Ga2In2PSb3 in P3m1, +0.8% uniaxial strain along [0001]
functional: r2SCAN meta-GGA
mean lateral strain ε_lat: -0.167 %

I5K2Li3 in C2/m, +1.8% shear strain between [001] and [010]
functional: HSE06 hybrid DFT
calculated VBM–CBM gap: 4.91 eV

CaO6Sc2Zr in R3, +1.2% shear strain between [11-20] and [0001]
functional: GGA-PBEsol
energy difference ΔE with respect to the unstrained lattice: 0.394 meV per atom
shear component of the stress tensor: 0.855 GPa

F6KRh in R-3
functional: GGA-PBEsol
lowest zone-center optical phonon frequency (negative if imaginary): 42.19 cm⁻¹

Al5As4Sb in I-4, +1.6% uniaxial strain along [001]
functional: DD-RSH-CAM
calculated lowest direct bandgap: 2.306 eV

Cd4PbS4Se in R3m
functional: r2SCAN meta-GGA
hole eff. mass (directional harmonic avg.): 0.966 m0

LiRhSbSc in F-43m
functional: PBEsol on HSE06 bands + spin-orbit coupling
μn (directional avg., T = 300 K): 116.6 cm²/Vs
isotropically averaged hole mobility (T = 300 K): 194.5 cm²/Vs

Ga3Se2Te in Cm
functional: r2SCAN+D4
remark: doubtful: it includes the strain energy of another functional's geometry
enthalpy of formation: -0.58 eV atom⁻¹

LiC2Se2 in C2/m
functional: HSE06 hybrid DFT
calculated lowest direct bandgap: 1.505 eV

W2Al in I4/mcm
functional: PET-MAD-S 1.6 (machine-learned potential)
lowest zone-center optical phonon frequency (negative if imaginary): 101.2 cm⁻¹

Al in Fm-3m, -1.2% uniaxial strain along [111]
functional: PBEsol+D3
cell volume per atom: 15.8 Å^3/atom
measured: unstrained Al (Fm-3m): volume 16.41 Å³/atom (diffraction)

Ga2Se5 in I4/m
functional: GGA-PBEsol
second-order elastic constant C44: 19.06 GPa
Poisson's ratio (Voigt–Reuss–Hill average): 0.147
polycrystalline P-wave velocity: 3.263 km s⁻¹
transverse acoustic velocity vT in polycrystalline form: 2.099 km s⁻¹
Debye temperature ΘD from the average sound velocity: 238.2 K

OPRuY in P4/nmm
functional: GGA-PBEsol
remark: without LO-TO splitting
highest Γ-point phonon frequency: 496 cm⁻¹

AlAsGaSb in R3m
functional: r2SCAN meta-GGA
enthalpy of formation: -0.32 eV atom⁻¹

Mg4Si3GeN8 in P1
functional: mBJ
calculated lowest direct bandgap: 5.407 eV

Ga4InP5 in R3m, +1% uniaxial strain along [0001]
functional: HSE06 hybrid DFT
calculated lowest direct bandgap: 1.971 eV

Cd3MgSTe3 in Cm
functional: r2SCAN meta-GGA
calculated VBM–CBM gap: 1.53 eV

Hg2MgSSe2 in Cmc2_1
functional: GGA-PBEsol
cell volume per atom: 26.6 Å^3/atom

Ag2CdO4Si in I-42m
functional: HSE06 hybrid DFT
electron band mass: 0.34 m0

SiTi2 in P4/nmm
functional: PET-OMat-S (machine-learned potential)
enthalpy of formation: -0.63 eV atom⁻¹

Al2Cu2S2SeTe in P1
functional: SOGGA
calculated VBM–CBM gap: 1.08 eV

ScAlO3 in Pmn21
functional: DD-PBE0
calculated VBM–CBM gap: 6.94 eV

CdMgO2 in Pmmn
functional: r2SCAN meta-GGA
calculated VBM–CBM gap: 1.65 eV

trigonal CTi2 in R-3m
functional: MS0
enthalpy of formation: -0.66 eV atom⁻¹